At the hybrid DFT (HSE06) level, a single H substituting for one O in amorphous In–Zn oxide of composition In:Zn = 1:5 (N = 4 sites, environment 1 In + 3 Zn, mean) (remark: a learned potential made the glass; not checked against measurements; leaves out levels buried in the valence band; some of its traps are shallow in r2SCAN, and may ionise in a larger cell) shows a filled Kohn-Sham defect level relative to the conduction band minimum (charge -1) of -0.55 eV.
According to B2GP-PLYP-D3(BJ)//ωB97X-D3(BJ), the gas-phase dissociative electron attachment e⁻ + MoCl2Br3 → MoClBr3 + Cl⁻ (remark: not checked against measurements) has a thermochemical threshold energy at 0 K of -1.47 eV.
At the r2SCAN ΔSCF level, an O atom (bonded to 3 Hf at 2.00 to 2.13 Å; 2.4 Å from the defect's centre; 4.1 Å into the amorphous HfO2 from the electrode's outer plane) at interstitial O (2.2 Å into the amorphous HfO2 from the electrode's outer plane) in a stack of amorphous HfO2 capacitor with TaN(001) electrodes and 4.8 excess O atoms per nm² (remark: atoms' shifts narrowly missed their lab check; one small model of the interface; the stack has a lower, rebuilt form; the shift's zero is unsure by a few tenths of an eV) shows a core-level O 1s binding-energy shift (relative to the mean line 3 to 5.5 Å from the metal in the amorphous HfO2 without the defect) of 0.12 eV.
According to DFT (r2SCAN), an O atom (neighbours Ga at 1.95 Å (which has 5 O), Zn at 1.99 Å (4 O), In at 2.13 Å (6 O); 3.48 Å from the defect) at an O vacancy (charge 0; the missing O was bonded to 1 In and 2 Ga; nearest metals In at 1.4 Å, Ga at 2.0 Å, Ga at 2.5 Å, Zn at 3.5 Å and Ga at 3.5 Å) in amorphous InGaZnO_x (In/Ga/Zn molar ratio 2/3/1) (remark: not checked against measurements; a learned potential made the glass; with the core hole its sign may differ) has an initial-state O 1s binding-energy shift (relative to its element's mean in the defect-free film) of 0.12 eV and an initial-state O 1s binding-energy shift (relative to the same atom without the defect) of -0.43 eV.
At the optB88-vdW//rev-vdW-DF2 level, the conversion of adsorbed CH3OH and adsorbed bromine into adsorbed CH3O and adsorbed HBr on Mo(321) (remark: the same calculation in rev-vdW-DF2 missed its lab check) shows an activation barrier from the separately adsorbed reactants of 1.16 eV.
At the DFT (r2SCAN) level, MgAg2Zn (Fm-3m) shows a lattice constant a of 6.4217 Å. Experiment gives it a = 6.452 Å (diffraction).
According to r2SCAN-D4/SMD//B3LYP-D4, Si-N bond breaking by H2O (H2SO4-assisted, aqueous, Si3N4 cluster model Si(NHSiH3)3-NH2) (extra explicit H2O: 3, etchant: 1 mol/L, preassociated, mechanism: associative) (remark: this method missed its lab check; the change with temperature is unreliable; ωB97M-V's Si-N barriers are far below those from measured etch rates) has a log10 of the Eyring rate per bond in s⁻¹ (80 °C, 1 mol/L of preassociated etchant) of 7.1 and a log10 of the Eyring rate per bond in s⁻¹ (160 °C, 1 mol/L of preassociated etchant) of 7.9.
At the hybrid DFT (HSE06) level, the P_Si–F_C complex in 4H-silicon carbide (minimum-energy configuration at every charge state) (remark: not checked against measurements) shows a transition level above the valence band top at a hydrostatic volume change of -1.5% (+2/+1) of 2.056 eV, a transition level above the valence band top at a hydrostatic volume change of +1.5% (+2/+1) of 1.981 eV, a transition level above the valence band top at +2% biaxial strain in the (001) plane (+2/+1) of 1.801 eV, a transition level above the valence band top at -1% strain under uniaxial stress along [100] in the most favourable orientation (+2/+1) of 1.981 eV and a transition level above the valence band top at +1% strain under uniaxial stress along [100] in the most favourable orientation (+2/+1) of 1.989 eV.
According to RPBE ΔSCF on r2SCAN+rVV10 geometries, a Se atom (bonded to 2 H, and to Ir of the surface) of intact adsorbed H2Se on Ir(111) with a quarter monolayer of O adsorbed at fcc hollows in a (2×2) pattern (coverage = 0.98/nm2) (remark: its lab check passed, but had no case like this; its calibration, in a metal, may not carry over) has a core-level Se 3d5/2 binding energy (from the Fermi level, calibrated to one measured line) of 55.91 eV.
At the DD-PBE0 on HSE06 geometries level, the V_Si–Al_Si complex in Si (silicon) (charge 0, spin 1/2, about C2h symmetry, nucleus: Si with 3 Si at 2.35 to 2.40 Å and 1 Al at 2.78 Å, 3.69 Å from the atom with the most spin, mean of 4 alike) (remark: sensitive to the k-mesh) shows a net spin on the atom (in its Voronoi cell) of 0.049 electrons.
According to DFT (r2SCAN), an H atom (neighbours Zn at 1.68 Å (which has 3 O), Zn at 1.74 Å (4 O); nearest O at 2.38 and 2.44 Å) with the most spin in its sphere at an O vacancy holding two H (charge +1; as two H on metals; the missing O was bonded to 2 In and 2 Zn; nearest metals In at 2.0 Å, In at 2.2 Å, Zn at 2.2 Å, Zn at 2.3 Å and Ga at 3.4 Å) in amorphous InGaZnO4 of low density (5.24 g/cm³) (remark: a learned potential made the glass; this form is never the stable one in HSE06) has a net s spin on the atom (in its PAW sphere) of 0.161 electrons.
At the RPBE on r2SCAN geometries level, Cr_Al in tetragonal CuAl2 (copper dialuminide) (I4/mcm, #140) (remark: not checked against measurements) shows a solution energy (against bulk Cr and bulk Al) of 0.80 eV.
According to optB88-vdW//rev-vdW-DF2, the reaction Ni(Cp)* → Ni* + (Cp)* on Ni(111) (remark: the same calculation in rev-vdW-DF2 missed its lab check) has an activation barrier from the adsorbed reactant of 0.50 eV.
At the HSE06 on r2SCAN geometries level, an O atom (of a hydroxyl; neighbours Ga at 1.93 Å (which has 5 O), Zn at 2.05 Å (5 O); H at 0.988 Å; 0.99 Å from the defect) at interstitial H (charge -1; as a hydroxyl; nearest metals Ga at 2.4 Å, Ga at 2.5 Å, Zn at 2.5 Å, Ga at 2.7 Å and Ga at 2.9 Å) in a-Ga-Zn-O (cation ratio Ga:Zn = 1:1) (remark: such values missed their lab check; a learned potential made the glass; metals trap two of the electrons, and in HSE06 such forms are almost never as stable as charge +1; includes a lasting rearrangement of the glass) shows a quadrupole coupling C_Q of ¹⁷O of -4.96 MHz and a field-gradient asymmetry η of 0.42.
According to PBEsol + a wind-force scattering model, the jump of one host Si atom into a neighboring Si vacancy in Ru2Si (Pnma) (3.25 Å jump with fractional vector 0.4, -0.5, 0.2) (remark: the same calculation in r2SCAN missed its lab check; its sign is often wrong in transition metals) has an electron-wind coefficient K, the wind's effective charge times the resistivity (negative if pushed along the electron flow) (current along the jump) of 157 μΩ cm.
At the rev-vdW-DF2 level, the reaction NH3* → NH2* + H* on Al-terminated γ-TiAl(110) (remark: this method missed its lab check) shows an activation barrier from the adsorbed reactant of 0.91 eV and an energy of the transition state relative to the gas-phase reactant of 0.04 eV.
At the r2SCAN+rVV10 level, the band of the wag of CH2 bonded to two C (one mode per cell) at the reacting site after the step O-H* + Si(nPr)Cl3 → O-Si(nPr)Cl2* + HCl on α-cristobalite SiO2(101) surface with 4.9 single silanol groups per nm² (supercell cross-section 1.6 nm²) (remark: such values missed their lab check in r2SCAN+rVV10; the product may have lower forms) shows a harmonic wavenumber of 1362 cm-1.
At the HSE06 on r2SCAN+rVV10 geometries level, HfO2:Ce (Pca2₁, Ce on 6.25% of cation sites) ((001) film, biaxial strain ε = -2%, one Hf30Ce2O64 quasirandom cell, lowest-lying unconstrained +P to −P path found, 32 f.u.) (remark: not checked against measurements; the path passes a structure below both polar states) shows a switching barrier of 38.4 meV per formula unit.
According to DFT-PBEsol, TiO2 in its rutile form ((101) film strained 50% of the way to the lattice of RhO2, space group P21/c, the ideal rutile cell's axes, single domain at 0 K and fixed strain) (remark: the same calculation in r2SCAN+rVV10 missed its lab check; undoped rutile TiO2 comes out much too soft) has a permittivity between fields of ±1 MV/cm (normal to the film) of 334, a polarization induced by 1 MV/cm (normal to the film) of 29.46 μC/cm² and an energy density stored at 1 MV/cm (normal to the film) of 10.40 J/cm³.
At the DFT (r2SCAN) level, an O atom (bonded to 2 In and 1 Ga; to 3 In and 1 Ga without the defect; 2.12 Å from the defect) at an O vacancy (charge +2; the missing O was bonded to 2 In and 1 Ga; nearest metals In at 2.1 Å, In at 2.7 Å, Ga at 3.0 Å, Ga at 3.1 Å and Ga at 3.2 Å) in a-In-Ga-O (cation ratio In:Ga = 1:1) (remark: such values missed their lab check; a learned potential made the glass; includes a lasting rearrangement of the glass) shows a quadrupole coupling C_Q of ¹⁷O of 4.73 MHz and a field-gradient asymmetry η of 0.37.
At the scalar-relativistic MP2 level, a free pair of neutral cobalt and krypton atoms (lowest-lying state found, measured from the free-atom dissociation limit) (remark: not checked against measurements) shows an interaction energy (2 Å apart) of 1.322 eV, an interaction energy (2.4 Å apart) of 0.249 eV, an interaction energy (2.6 Å apart) of 0.123 eV and an interaction energy (2.8 Å apart) of 0.063 eV.
According to ωB97M-V/SMD//B3LYP-D4, the second transition state in the aqueous cleavage of the Hf-N bond of Hf(OH)3-NH2 (a cluster model of the oxidised surface of a nitride of Hf) by H2O2 (keeping its O-O bond) (3 further explicit waters, etchant at 1 mol/L, a path on which the metal first binds the new group; at this point: 2 H transfers) has a Hf-N Wiberg bond order (bond to the leaving group) of 0.33, an intrinsic atomic orbital charge on the central Hf of 1.71 e and an intrinsic atomic orbital charge on the leaving N of -0.80 e.
According to RPBE//r2SCAN+rVV10, the reaction Ga(CH3)3(g) → Ga(CH3)2* + CH3* (dissociative adsorption; Ga(CH3)2 goes to the N atom and CH3 to the Al atom) at two bonded surface atoms (bare Al and bare N) on clean GaN(10-10) (1.32 nm² cell) (remark: not checked against measurements) has a reaction energy (from the separated reactants to the product) of -1.19 eV.
According to PBEsol on r2SCAN+rVV10 geometries, a shorted capacitor of wurtzite Al0.67Sc0.33N (0001) between Al(111) electrodes (8 cation planes thick, ordered alloy with zigzag chains of the rarer cation, fcc Al strained to fit the film, abrupt single-domain model, with 1/3 F added for each outermost cation at its top interface, polarized away from the top interface) (remark: the same calculation in HSE06 missed its lab check; an electrode reconstructed) has an electron barrier (interface that the polarization points away from) of 1.37 eV, an electron barrier (interface that the polarization points toward) of 0.74 eV, a hole barrier (interface that the polarization points away from) of 1.26 eV and a hole barrier (interface that the polarization points toward) of 1.90 eV.